Task: estimate the PET-OMat-S (machine-learned potential) result for hexagonal NiIrCo6 [P-6m2].
Answer: bulk elastic modulus 177 GPa

Task: estimate the r2SCAN result for wurtzite InSb [P63mc] (+2% biaxial strain in the (0001) plane, other dimensions held).
Answer: mean distance to the closest neighbouring atom 2.870 Å, smallest first-neighbour distance of antimony 2.870 Å and maximum first-shell bond length around antimony 2.880 Å

Q: What does r2SCAN give for Hf5C4N [R-3m] (+1.2% biaxial strain in the (0001) plane)?
A: The volume per atom is 12.5 Å^3/atom.

Task: estimate the PET-MAD-S 1.6+D3(BJ) (machine-learned potential) result for CuCl [Pm-3m].
Answer: relative energy E_rel (reference: I41/amd structure) 380.9 meV atom⁻¹

Q: What does PET-MAD-S 1.6 (machine-learned potential) give for hexagonal MoZrN2 [P-6m2] (+3% shear strain between [1-100] and [11-20])?
A: The energy relative to the unstrained structure is 3.800 meV atom⁻¹ and the shear stress τ is 3.808 GPa.

Task: estimate the revPBE+D3(BJ) result for alpha-HgS (-1% biaxial strain in the (0001) plane) (remark: without LO-TO splitting).
Answer: highest optical phonon frequency at Γ 311 cm-1
Experimentally, unstrained HgS (P3121) has a highest zone-centre phonon of 342 cm⁻¹ (Raman and infrared spectroscopy).

Task: estimate the revPBE+D3(BJ) result for wurtzite AlSb (remark: without LO-TO splitting).
Answer: highest optical phonon frequency at Γ 335 cm-1
As measured, AlSb (F-43m) has a highest zone-centre phonon of 319 cm⁻¹ (infrared reststrahlen reflectivity).

Q: What does PBEsol give for baddeleyite-type TiO2 [P21/c] (+2% biaxial strain in the (100) plane)?
A: The theoretical minimum direct energy gap is 2.302 eV.
In experiments on unstrained TiO2 (anatase, I41/amd), the smallest direct gap is 3.98 eV (experiment quoted from earlier work).